Calculated properties

Compound; Space group; Case; measured; Functional; Remark; Result
Mg3CdS4; Pmm2, orthorhombic; -; -; MACE-MPA-0 (machine-learned potential); -; formation energy -1.23 eV per atom
InRb2AsBr6; R-3, rhombohedral; -; -; PBE0; -; calculated direct band gap 1.767 eV
Ru2W3Ta3; Immm, orthorhombic; -; -; MGGAC; -; N(E) within ~0.2 eV of E_F 0.965 states/eV per atom
Lu2S2Te; Immm, orthorhombic; -; -; rev-vdW-DF2; -; directionally averaged hole effective mass (harmonic mean) 0.300 m_0
Ti4Si5Ge3; Cm; on the lattice of Zr4Si5Ge3; -; DFT-r2SCAN; -; "avg. NN distance r_NN 2.630 Å; average nearest-neighbor distance at the 10-coordinate Ti site 2.848 Å"
CrLiRb2I6; P-3m1, trigonal; -; -; MS0; doubtful: it includes the strain energy of another functional's geometry; formation energy -1.25 eV per atom
AlYSc2N4; P4mm, tetragonal; -; -; PET-OMat-S (machine-learned potential); -; lowest zone-centre optic mode frequency (negative when imaginary) -212.2 cm-1
Al2GaSc3N6; Cm, monoclinic; -; -; DFT-HSE06; -; calculated VBM–CBM gap 3.49 eV
SnCdPb2Te4; R3m, rhombohedral; at 0.5 GPa; -; HLE17; -; calculated VBM–CBM gap 0.71 eV
Sn3Ge7; I-4m2, tetragonal; -; -; DFT-r2SCAN; -; N(E) within ~0.2 eV of E_F 0.064 states/eV per atom
antifluorite potassium hexachlororhenate; -; -; -; DFT-HSE06; not the ground state; calculated VBM–CBM gap 2.83 eV
CB4Cl6O; R3m, rhombohedral; -; -; DFT (LDA); -; calculated VBM–CBM gap 3.81 eV
Cu2Ca3O4Cl2; I4/mmm, tetragonal; +1% isotropic strain within the (100) plane; -; DFT-PBEsol; -; "N(E) within ~0.4 eV of E_F 0.148 states/eV per atom; strain energy per atom 0.919 meV per atom; mean in-plane stress σ_∥ (positive = tensile) 1.262 GPa"
karrooite (magnesium dititanate); Cmcm, orthorhombic; -0.8% isotropic strain within the (010) plane; unstrained MgTi2O5 (Cmcm): volume = 11.37 Å³/atom (diffraction); PET-OMAD-S (machine-learned potential); -; volume 11.2 A^3/atom
AuPb2O2I; R-3m, rhombohedral; -; -; LAK; -; conduction-band effective mass 0.49 m_0
Ni4Ta3; I4/mmm, tetragonal; -; -; DFT-r2SCAN; -; N(E) within ~0.2 eV of E_F 0.462 states/eV per atom
VNi6Si; P4/mmm; -0.8% uniaxial strain along [100]; -; DFT-PBEsol; -; volume 10.6 A^3/atom
perovskite rubidium calcium hydride; -; +0.8% isotropic strain within the (001) plane; -; PBEsol+D3(BJ); doubtful; conduction-band effective mass 0.45 m_0
MnZrSrBaO6; F-43m, cubic; uud spin arrangement; -; HISS; -; net spin moment 0.10 Bohr magnetons per atom
TiSnBa2O6; P4/mmm, tetragonal; initialized in orthorhombic Pmm2; -; DFT (LDA); -; volume 13.0 A^3/atom
Sn2CuBeAs4; I-4, tetragonal; -; -; PET-MAD-S 1.6 (machine-learned potential); -; compression modulus 65 GPa
Sn5GeN8; R-3m, rhombohedral; -; -; PET-OMat-S (machine-learned potential); -; formation energy 0.16 eV per atom
In8Pb3; C2/m; -; -; PET-OMAD-S (machine-learned potential); doubtful: it relaxed to a cell whose proportions differ from the given one's by over 8%; "polycrystalline shear modulus in the Voigt-Reuss-Hill approximation 7.45 GPa; Hill Young's modulus E_H 21.08 GPa; ν_VRH 0.414; polycrystalline longitudinal sound velocity 2.433 km s⁻¹; transverse elastic wave velocity in the polycrystal 0.931 km s⁻¹; θ_D^el 104.7 K"
PdGe3P4; I-42m; -; -; SevenNet-l3i5 (machine-learned potential); without LO-TO splitting; highest-frequency Γ mode without LO–TO splitting 342 cm-1
rhombohedral AlBiO3; R3c, rhombohedral; uniaxial [11-20] strain of +2.4%; -; DFT-HSE06; -; calculated VBM–CBM gap 4.02 eV
Hf4Si2CN; P-3m1, trigonal; -; -; DFT-r2SCAN; -; formation energy -1.02 eV per atom
Fe3Ag2Ge; R-3m, rhombohedral; -; -; WC; not the ground state; net spin moment 1.19 Bohr magnetons per atom
Lu2Ba2O5; Ima2, orthorhombic; -; -; DFT-PBEsol; doubtful; directionally averaged hole effective mass (harmonic mean) 0.859 m_0
Ba2SiO2S2; P21/m; -; -; MACE-MPA-0 (machine-learned potential); -; "polycrystalline shear modulus in the Voigt-Reuss-Hill approximation 18.62 GPa; Hill Young's modulus E_H 47.72 GPa; ν_VRH 0.281; polycrystalline longitudinal sound velocity 3.857 km s⁻¹; transverse elastic wave velocity in the polycrystal 2.127 km s⁻¹; θ_D^el 248.2 K"
Cr3NbC4; Pm-3m, cubic; -; -; SCAN+rVV10; doubtful; volume 9.7 A^3/atom
MoW3NiSi7; Pmm2; -; -; PBEsol+DMFT; -; "largest persistent d-electron local moment in the paramagnet 0.110 Bohr magnetons; maximum instantaneous local moment of a d shell 1.739 Bohr magnetons; quasiparticle mass enhancement factor m*/m_b 1.023"
Zn3Ta5; I4/mcm, tetragonal; -; -; DFT-r2SCAN; -; volume 16.4 A^3/atom